{"formula": "SrTiO3", "sg": "P63/mmc", "case": "+3.6% (0001) biaxial strain, out-of-plane dimension fixed", "xc": "DFT (PBE)", "direction-averaged hole mass mh (harmonic mean) [m₀]": 1.548}
{"formula": "InGaZnO4", "sg": "R3m", "xc": "AM05", "volume [Å^3/atom]": 11.9}
{"formula": "Ca2BiNbO6", "sg": "Pmm2", "xc": "DFT (PBE)", "remark": "doubtful: it includes the strain energy of another functional's geometry", "enthalpy of formation [eV per atom]": -2.29}
{"formula": "KGe3P3", "sg": "Pmc21", "case": "+2.4% (001) biaxial strain, out-of-plane dimension fixed", "xc": "BLYP+D3", "total energy per atom referenced to zero strain [meV atom⁻¹]": 6.355, "average in-plane normal stress (+ tensile, − compressive) [GPa]": 1.507}
{"formula": "wurtzite BP", "case": "(0001)-plane biaxial strain: -0.5%", "xc": "DFT (PBE)", "volume [Å^3/atom]": 11.7, "lab value": "unstrained BP (F-43m): volume = 11.77 Å³/atom (diffraction)"}
{"formula": "PbGeCS", "sg": "P3m1", "xc": "r2SCAN+D3(BJ)", "remark": "doubtful: it includes the strain energy of another functional's geometry", "enthalpy of formation [eV per atom]": 0.38}
{"formula": "CdZnGa4O8", "sg": "F-43m", "xc": "rSCAN", "me* [m₀]": 0.24}
{"formula": "InGa3TeSe3", "sg": "P3m1", "case": "+1.5% biaxial strain in the (0001) plane", "xc": "PET-OMAD-S+D3(BJ) (machine-learned potential)", "frequency of the lowest Γ-point optical mode (negative values denote imaginary frequencies) [cm-1]": 22.60}